Crystal & Symmetry & Case & Method & Remark & Atomic volume [Å^3/atom] & measured \\
\hline
Pb3ZrHf2O9 & Cm & - & PBEsol & - & 14.2 & - \\
zircon-type YVO₄ & - & - & PBEsol & - & 13.1 & volume 13.28 Å³/atom (diffraction) \\
hexagonal diamond Si & P63/mmc & -2.4% biaxial strain in the (11-20) plane & PBEsol & - & 19.3 & unstrained Si (Fd-3m): volume 20.02 Å³/atom (300 K, diffraction) \\
perovskite-type Mn₄C & - & - & PBEsol & doubtful & 10.3 & - \\